YScAlN3 (yttrium scandium aluminum nitride) (space group P3m1, trigonal), +1.5% (0001) biaxial strain by GGA-PBEsol -> lowest ω_opt(Γ) (< 0 if imaginary) 143.9 1/cm
diamond-structure Pb (space group Fd-3m, cubic) by DFT-LDA -> mean density of states in a window of roughly ±0.2 eV centred on E_F 0.202 states/eV per atom, Fermi velocity averaged over the Fermi surface 9.342 10⁵ m/s, G_VRH 12.95 GPa, aggregate Young's modulus Y (VRH) 34.63 GPa, c11 47.12 GPa, c12 29.47 GPa; vs experimental value: Pb (Fm-3m): shear modulus 5.4 GPa, Young's modulus 16 GPa (thin rod)
BaAu4As2 (space group R-3m) by MACE-MPA-0 (machine-learned potential) (remark: without LO-TO splitting) -> top zone-centre optical mode 123 1/cm
TiPtSi2 (titanium platinum silicide) (space group P2_1/m, monoclinic), +0.75% (001) biaxial strain by PET-MAD-S 1.6 (machine-learned potential) (remark: doubtful: it relaxed to a cell whose proportions differ from the given one's by over 8%) -> energy difference ΔE with respect to the unstrained lattice 0.356 meV/atom, mean in-plane stress (negative in compression) 0.528 GPa
Ni2SeO (space group P4/mmm) by GGA-PBEsol -> a-axis lattice constant 3.265 angstrom, lattice parameter c 4.542 angstrom, density 7.285 g/cm3, mean NN distance 2.271 angstrom, smallest first-neighbour distance of selenium 2.271 angstrom, maximum first-shell Se–neighbour separation r_max 2.308 angstrom
cubic perovskite CsSrF3 by GGA-PBEsol -> density 4.328 g/cm3, mean NN distance 2.566 angstrom, a-axis lattice constant 4.740 angstrom, mean distance between the strontium site and the 6 closest atoms 2.370 angstrom; vs experimental value: a = 4.75 Å
Al2CO (space group P-6m2) by GGA-PBEsol (remark: without LO-TO splitting) -> top zone-centre optical mode 754 1/cm
Pb2HfTiO6 (lead hafnium titanium oxide) (space group Pmm2, orthorhombic), -1.2% (100) biaxial strain by PET-MAD-S 1.6 (machine-learned potential) -> volume 13.5 Å^3/atom
RhSb3 (rhodium antimonide) (space group Im-3, cubic) by GGA-PBE -> ΔH_f -0.38 eV per atom; vs experimental value: formation enthalpy -135.2 kJ/mol (powder, high-temperature direct synthesis calorimetry)
L12 Ni3Al by GGA-PBEsol -> mean density of states in a window of roughly ±0.2 eV centred on E_F 0.900 states/eV per atom, Fermi velocity averaged over the Fermi surface 2.382 10⁵ m/s, spin polarization ratio near the Fermi energy -38.16 %, maximum local spin moment 0.259 μB; vs experimental value: ordered moment 0.075 μB (cubic Cu3Au type (L1_2), for Ni, magnetisation)
ordered Al0.25In0.75P (space group P-43m, cubic) by WC -> ΔH_f -0.29 eV per atom
H2HgSiO4 (space group Pmc2_1, orthorhombic) by GGA-PBEsol -> directionally averaged hole effective mass (harmonic mean) 1.431 mₑ
SnSi2O6 (space group C222, orthorhombic) by GGA-PBE -> volume 16.6 Å^3/atom
LaLuScAlO6 (space group R3, rhombohedral) by mBJ -> directionally averaged hole effective mass (harmonic mean) 2.034 mₑ
intermetallic LaAg2 (space group Imma, orthorhombic) by SevenNet-l3i5 (machine-learned potential) -> volume 25.2 Å^3/atom
FeSb (space group Cmcm), -1.6% biaxial strain in the (001) plane by SevenNet-l3i5 (machine-learned potential) -> volume 17.1 Å^3/atom
GeSiN2O (space group Cc), +1.5% biaxial strain in the (010) plane by GGA-PBEsol -> mean in-plane stress (negative in compression) 4.000 GPa
NbSiC2 (space group P63mc) by PET-OMat-S (machine-learned potential) -> lowest ω_opt(Γ) (< 0 if imaginary) 65.17 1/cm
cubic perovskite CsPbI3 by DFT-LDA -> calculated direct band gap 1.310 eV
BeZnSeTe (space group P3m1, trigonal), +0.75% (0001) biaxial strain by GGA-PBE -> volume 23.4 Å^3/atom
K2Sn2AsSb (space group P3m1) by GGA-PBE (remark: doubtful: the gap is so narrow that the bands may be inverted) -> directionally averaged hole effective mass (harmonic mean) 0.326 mₑ
SnSi5C6 (space group P3m1, trigonal), [1-100] axis strained uniaxially by -1% by GGA-PBEsol -> a-axis lattice constant 3.138 angstrom, lattice parameter c 15.59 angstrom, density 4.111 g/cm3, mean NN distance 1.895 angstrom, smallest first-neighbour distance of tin 2.044 angstrom, maximum first-shell Sn–neighbour separation r_max 2.190 angstrom
Ga3AlP4 (space group P3m1), +1% uniaxial strain along [0001] by rSCAN -> electron effective mass 0.29 mₑ
Re2S3Se, sheet by MACE-MPA-0 (machine-learned potential) -> mean 2D Young's modulus 126.0 N/m
Si2GeC (space group P1, triclinic) by r2SCAN meta-GGA -> a-axis lattice constant 6.033 angstrom, lattice parameter b 6.052 angstrom, lattice parameter c 6.056 angstrom, density 3.883 g/cm3, mean NN distance 2.025 angstrom, smallest first-neighbour distance of carbon 1.874 angstrom
TiW3CN3 (space group P3m1) by LAK (remark: doubtful: it includes the strain energy of another functional's geometry) -> ΔH_f -0.37 eV per atom
intermetallic Mn5Fe3 (space group I4/mmm, tetragonal) by MEAM (force field) -> lowest ω_opt(Γ) (< 0 if imaginary) 75.62 1/cm
cristobalite-type BAsO4 (space group I-4) by GGA-PBE -> lowest ω_opt(Γ) (< 0 if imaginary) 198.1 1/cm
ordered Zr0.5Ti0.5N (space group P4/mmm, tetragonal) by PET-OMAD-S (machine-learned potential) (remark: without LO-TO splitting) -> top zone-centre optical mode 578 1/cm
HfTaN2 (hafnium tantalum nitride) (space group P4/nmm, tetragonal) by r2SCAN meta-GGA -> ΔH_f -1.43 eV per atom
intermetallic Li3La (space group Fm-3m, cubic) by GGA-PBE -> volume 26.0 Å^3/atom
TiPTe3 (space group R-3, rhombohedral) by PBE+D3(BJ) -> net magnetization 0.19 μ_B/atom